Computed values

| Compound | Space group | System | measured | Functional | Result |
|---|---|---|---|---|---|
| trigonal SrCrF₆ | P312 | lattice parameters set to SrMoF₆ values | - | HISS | maximum atom-resolved spin moment 1.741 μB |
| nickel orthosilicate spinel | - | (110) in-plane biaxial strain of +1.6% | unstrained Ni2SiO4 (Pnma): ordered moment = 2.03 μB (for Ni, 2 K, neutron powder diffraction) | HSE06 | maximum atom-resolved spin moment 1.746 μB; strain energy 5.768 meV/atom; average in-plane stress (σ_xx + σ_yy)/2 (tensile > 0) 6.118 GPa |
| monoclinic BaSr₂NiO₄ | C2/c | - | - | PBEsol+SOC | maximum atom-resolved spin moment 1.253 μB; highest atom-resolved orbital moment m_L in absolute value 0.103 μB |
| orthorhombic BeMn₂O₃ | Imm2 | lattice parameters set to BeZn₂O₃ values | - | r2SCAN+rVV10 | maximum atom-resolved spin moment 4.090 μB |